{"compound": "RuCu2Al3", "space_group": "P-3m1", "method": "HISS", "volume [Å³ per atom]": 13.0}
{"compound": "Xe", "space_group": "P6_3/mmc", "system": "at 2 GPa", "method": "PBEsol+D3", "volume [Å³ per atom]": 44.2}
{"compound": "Ag2CdSiS2Se2", "space_group": "C2", "system": "under biaxial strain of +1.6% in the (001) plane", "method": "PET-MAD-S 1.6 (machine-learned potential)", "volume [Å³ per atom]": 24.1}
{"compound": "VCu2", "space_group": "Immm", "method": "DFT-HSE06", "volume [Å³ per atom]": 12.1}
{"compound": "Ca3SiN3", "space_group": "R-3", "method": "DFT-r2SCAN", "volume [Å³ per atom]": 15.4}
{"compound": "Ni6CoSi7", "space_group": "P4/mmm", "method": "DFT-r2SCAN", "volume [Å³ per atom]": 10.9}
{"compound": "CrPd5Te", "space_group": "P4/mmm", "method": "DFT-PBEsol", "volume [Å³ per atom]": 16.4}
{"compound": "TiMn2Fe5", "space_group": "I4/mmm", "method": "DFT-PBEsol", "remark": "doubtful", "volume [Å³ per atom]": 10.9}
{"compound": "inverse Heusler Mn2CoSi", "space_group": "F-43m", "method": "OFR2", "remark": "doubtful", "volume [Å³ per atom]": 10.7}
{"compound": "AuGa", "space_group": "Pnma", "method": "DFT-r2SCAN", "volume [Å³ per atom]": 17.7, "measured": "volume 17.14 Å³/atom (diffraction)"}
{"compound": "BaBi2", "space_group": "C2/m", "method": "MACE-MPA-0 (machine-learned potential)", "volume [Å³ per atom]": 40.1}
{"compound": "PdPt2AsTe", "space_group": "P21/m", "method": "DFT-PBEsol", "volume [Å³ per atom]": 18.8}
{"compound": "Pd3Cu2", "space_group": "R-3m", "method": "TM", "volume [Å³ per atom]": 13.5}
{"compound": "Cd2HgZnSe4", "space_group": "Ima2", "method": "PET-OMat-S (machine-learned potential)", "volume [Å³ per atom]": 28.5}
{"compound": "Ga2Mg5Bi", "space_group": "I4/mmm", "system": "under biaxial strain of -0.8% in the (001) plane", "method": "DFT-r2SCAN", "volume [Å³ per atom]": 21.3}
{"compound": "Cd2Hg2ZnSe3S2", "space_group": "Cm", "system": "-1% biaxial strain in the (100) plane", "method": "DFT-HSE06", "volume [Å³ per atom]": 26.2}